Computed values

Calculations on SnPtIrLaGe [P4/nmm, #129] with PBE yield a formation energy of -0.78 eV per atom.
With r2SCAN+rVV10, we obtain for BeO [P6_3/mmc, #194] a formation energy of -2.88 eV per atom. In the lab, BeO (P63mc) shows a formation enthalpy of -609.4 kJ/mol (298 K, Kubaschewski thermochemical tables).
Calculations on GaMnCr4Si2 [I4/mcm, #140] with r²SCAN yield a formation energy of -0.16 eV per atom.
Calculations on Cr3Rb4O11 [Cm, #8] with r²SCAN yield a formation energy of -2.06 eV per atom.
With r²SCAN, we obtain for Co3LuB2 [P6/mmm, #191] a formation energy of -0.44 eV per atom.
Calculations on C7N2S2F5 [C2/c, #15] with r2SCAN+D4 yield a formation energy of -0.44 eV per atom.
Calculations on AgIF6 [Fm-3m, #225] with HSE06 yield a formation energy of -1.41 eV per atom.
With r²SCAN, we obtain for LiO3 [Fdd2] a formation energy of -0.65 eV per atom.
With PBE, we obtain for H3B7O9 [C2] a formation energy of -1.85 eV per atom.
With PBE, we obtain for Cs2SiF6 [Fm-3m, #225] a formation energy of -3.16 eV per atom. Measurements on Cs2SiF6 (Fm-3m) find a formation enthalpy of -2801 kJ/mol (298 K).
Calculations on Sr2TeBr2 [P-3m1, #164] with r²SCAN yield a formation energy of -2.25 eV per atom.
Calculations on Ga4Ni4VLi [R-3m, #166] with r²SCAN yield a formation energy of -0.35 eV per atom.